Computed values

monoclinic Pb3 S4 Se1 Sn2 [Cm, monoclinic] by DFT-PBE => lattice parameter along the a axis 7.336 angstrom, b lattice parameter 4.232 angstrom, c lattice constant 17.49 angstrom, D_calc 6.585 g/cc, avg. NN distance r_NN 2.926 angstrom, β (conventional cell) 97.90 degrees
WReS2Se2 [P-6m2] by DFT-PBEsol => DOS within ~0.2 eV of E_F 0.484 states/eV per atom, maximum site-projected spin moment 0.000 μ_B
cubic O4 Si1 Ti1 [F4̄3m, cubic], at a pressure of 5 GPa by rigid-ion Morse (force field) => lowest zone-centre optic mode frequency (negative when imaginary) -101.2 cm⁻¹
hexagonal Ge3 Hf3 N8 [P6̄, hexagonal], (0001) plane strained biaxially by -2% by DFT-HSE06 => theoretical minimum direct energy gap 2.714 eV
hexagonal ordered Si₀.₅Ge₀.₅ [P6̄m2, hexagonal], [112̄0] axis strained uniaxially by +0.8% by PET-OMat-S (machine-learned potential) => lowest zone-centre optic mode frequency (negative when imaginary) 51.32 cm⁻¹
MnTe [P63/mmc], -1% biaxial strain in the (0001) plane by DFT-PBEsol (remark: doubtful) => DOS within ~0.2 eV of E_F 0.405 states/eV per atom
V3Ni2Ge [Fd-3m] by DFT-PBE => lattice parameter along the a axis 10.77 angstrom
tetragonal Hf2 N2 O1 Ti1 [I4/mmm, tetragonal] by DFT-PBEsol => V/N 10.9 Å^3/atom
ZrTa3Si4 [Pmm2], at 12 GPa by rVV10 => DOS within ~0.2 eV of E_F 0.405 states/eV per atom
TiGeO4 [P-421m], -2.25% biaxial strain in the (001) plane by DFT-r2SCAN => V/N 9.6 Å^3/atom
tetragonal Co1 O6 Ru1 Sb2 [P4mm, tetragonal], at a pressure of 2 GPa by LDA+U => magnetization M 0.34 μ_B/atom
rhombohedral Al2 As2 Co1 Fe1 [R3̄m, rhombohedral], (112̄0) plane strained biaxially by +2% by DFT-PBE => magnetization M 0.09 μ_B/atom
rhombohedral C3 Hf1 N1 Ti3 [R3m, rhombohedral] by PET-OMat-S (machine-learned potential) => Hill shear modulus 168.7 GPa, VRH Young's modulus 412.5 GPa, C11 468.6 GPa, C12 138.0 GPa, C13 138.6 GPa, C33 462.8 GPa
monoclinic O5 Sn1 W1 [Pm, monoclinic], (001) plane strained biaxially by -1% by DFT-PBE => effective mass of electrons 0.52 m₀
Ga2AlNBi2 [I-4m2] by DFT-PBE => E_form 0.30 eV/atom
trigonal ordered In₀.₅Ga₀.₅As [P3m1, trigonal] by PET-MAD-S 1.6 (machine-learned potential) => E_form -0.37 eV/atom
monoclinic Ge1 O6 Si1 Sn1 [P2, monoclinic] by rigid-ion Morse (force field) => V/N 18.0 Å^3/atom
orthorhombic C1 Cr1 N1 Ti1 [Pmmm, orthorhombic], biaxially strained by +2.4% in the (001) plane, cell otherwise fixed by DFT-PBE => DOS within ~0.4 eV of E_F 0.216 states/eV per atom, maximum site-projected spin moment 2.338 μ_B, strain energy 19.69 meV per atom, average in-plane stress (σ_xx + σ_yy)/2 (tensile > 0) 13.32 GPa
tetragonal Ge1 Hf1 O4 [P4̄m2, tetragonal] by DFT-PBE => E_form -2.27 eV/atom
monoclinic Ga2 In1 P3 [Cm, monoclinic] by DFT-PBE => average P-site bond length (4 nearest neighbors) 2.452 angstrom
cubic O3 Sn1 Zr1 [Pm3̄m, cubic], Pmmm prior to relaxation by DFT-PBEsol => D_calc 6.090 g/cc, avg. NN distance r_NN 2.235 angstrom, lattice parameter along the a axis 4.128 angstrom, minimum nearest-neighbour distance for Sn 2.919 angstrom
tetragonal Pd1 Ru1 Sn8 [I4̄c2, tetragonal] by vdW-DF-cx => V/N 23.9 Å^3/atom
Cs6Fe2O5 [C2/m] by PBE+U => magnetization M 0.00 μ_B/atom
trigonal Ba2 N2 O12 Si6 Sr1 [P3, trigonal], at a pressure of 12 GPa by DFT-r2SCAN => lattice parameter along the a axis 7.279 angstrom, c lattice constant 5.974 angstrom, D_calc 4.548 g/cc, avg. NN distance r_NN 1.739 angstrom, minimum first-shell coordination distance d_min of Si 1.568 angstrom, first-shell Si bond distance (max.) 1.708 angstrom
SnPb5C4Ge2 [P3m1], at 0.5 GPa by DFT-PBEsol => DOS within ~0.4 eV of E_F 0.240 states/eV per atom
Ga7Te10 [R32], -1.2% uniaxial strain along [1-100] by MACE-MPA-0 (machine-learned potential) => V/N 33.3 Å^3/atom [expt.: unstrained Ga7Te10 (R32): volume 31.10 Å³/atom (diffraction)]
In4NPAs2 [Cm], -1% biaxial strain in the (001) plane by DFT-PBE => lattice parameter along the a axis 13.54 angstrom, b lattice parameter 4.086 angstrom, c lattice constant 7.232 angstrom, D_calc 5.513 g/cc, avg. NN distance r_NN 2.403 angstrom, minimum first-shell coordination distance d_min of In 2.192 angstrom
CoPtGe2Si2 [R-3m] by SevenNet-l3i5 (machine-learned potential) => V/N 15.4 Å^3/atom
cubic Cl6 Cs1 Rb1 Zr1 [F4̄3m, cubic] by PET-OMAD-S (machine-learned potential) => lowest zone-centre optic mode frequency (negative when imaginary) 28.38 cm⁻¹
trigonal Cd1 Cl1 Hg1 Sb1 [P3m1, trigonal], at a pressure of 0.5 GPa by DFT-PBEsol => theoretical bandgap energy 0.00 eV
monoclinic Ge1 N4 Si2 [Cc, monoclinic], (001) plane strained biaxially by +2% by mBJ => theoretical bandgap energy 3.94 eV
hexagonal ordered Sn₁.₅Ge₁.₅N₄ [P6̄, hexagonal], biaxially strained by +3% in the (0001) plane, cell otherwise fixed by PET-MAD-S 1.6 (machine-learned potential) => strain energy 23.15 meV per atom, average in-plane stress (σ_xx + σ_yy)/2 (tensile > 0) 8.575 GPa